Li2W3O9 (space group P-3m1)
functional: PET-OMAD-S (machine-learned potential)
remark: without LO-TO splitting
highest zone-center phonon frequency: 909 cm⁻¹

ReMn₅Pt₂ (space group #123), under biaxial strain of +3% in the (001) plane
functional: DFT-LDA
density of states within about 0.2 eV of the Fermi level: 0.954 states/eV per atom
spin polarisation near the Fermi level: -8.95 %
largest spin moment on one atom: 3.071 μB

HfSi2C2Sn (space group Imm2)
functional: DFT (r2SCAN)
density of states within about 0.2 eV of the Fermi level: 0.162 states/eV per atom

SnSiO₄ (space group #109)
functional: DFT (PBE)
remark: doubtful: it includes the strain energy of another functional's geometry
formation energy: -1.83 eV per atom

CsCl-type SnSb (space group Pm-3m)
functional: DFT (PBEsol)
density of states within about 0.2 eV of the Fermi level: 0.575 states/eV per atom
mean Fermi velocity: 13.16 10⁵ m/s

TaMo₃S₅Te₃ (space group #6), uniaxial strain ∥ [100]: +2.4%, transverse dimensions constant
functional: DFT-LDA
calculated band gap: 0.00 eV

Re₃S₄Se₂, ultrathin sheet
functional: DFT (PBEsol)
density of states within about 0.2 eV of the Fermi level: 0.367 states/eV per atom

Cd₃BeSe₃Te (space group #156)
functional: DFT (r2SCAN)
remark: without LO-TO splitting
highest zone-center phonon frequency: 498 cm⁻¹

TaNb₂CN₂ (space group #44)
functional: DFT (r2SCAN)
volume: 11.0 Å³ per atom

HfTi₂N₃ (space group #71)
functional: SevenNet-0 (machine-learned potential)
remark: without LO-TO splitting
highest zone-center phonon frequency: 500 cm⁻¹

MoReS3Se (space group P3m1)
functional: PBE+D3(BJ)
lattice constant a: 3.135 Å
lattice constant c: 12.35 Å
density: 7.224 g/cm³
mean distance to the nearest neighbour: 2.418 Å
shortest distance from S to its first shell of neighbours: 2.363 Å
longest distance from S to its first shell of neighbours: 2.399 Å

Ge3SiO8 (space group C2/m), -2.4% uniaxial strain along [100], other dimensions held
functional: GW (G0W0 from PBE)
calculated band gap: 4.96 eV

Sn₆C₅Ge (space group #146)
functional: PET-MAD-S 1.6 (machine-learned potential)
bulk modulus: 109 GPa

Pd (space group Cmcm)
functional: vdW-DF2
volume: 17.9 Å³ per atom
lab value: Pd (Fm-3m): volume = 14.71 Å³/atom (diffraction)

Ta₂GeSn (space group #156)
functional: rVV10
formation energy: 0.51 eV per atom

CoPt₂Ni (space group #156), under biaxial strain of -3% in the (0001) plane
functional: EAM (force field)
energy relative to the unstrained cell: 26.34 meV/atom
mean in-plane stress, positive in tension: -11.31 GPa

columbite-type tin dioxide, under biaxial strain of -1% in the (010) plane
functional: DFT (PBEsol)
energy relative to the unstrained cell: 2.446 meV/atom
mean in-plane stress, positive in tension: -3.025 GPa

Co₃Ni₄Cu₃ (space group #156)
functional: AM05
net magnetic moment: 0.69 μB per atom

In₄Ga₃As₇ (space group #160), under biaxial strain of -1% in the (0001) plane
functional: DFT (PBEsol)
strain normal to the (0001) plane: 0.548 %

LaSc2BiO6 (space group R32)
functional: MACE-MPA-0 (machine-learned potential)
remark: without LO-TO splitting
highest zone-center phonon frequency: 647 cm⁻¹

TaW4Mo3 (space group Cmmm), +1% uniaxial strain along [010]
functional: PET-OMat-S (machine-learned potential)
energy relative to the unstrained cell: 1.467 meV/atom
uniaxial stress, positive in tension: 2.903 GPa

Cu4BN2Cl (space group P4/mmm)
functional: DFT (PBEsol)
remark: without LO-TO splitting
highest zone-center phonon frequency: 1337 cm⁻¹

Al₃GaS₆ (space group #146)
functional: DFT-LDA
formation energy: -1.08 eV per atom

In₂Ga₃Al₃N₈ (space group #6)
functional: PET-OMAD-S (machine-learned potential)
lowest optical phonon at the zone centre (negative if imaginary): 78.60 cm⁻¹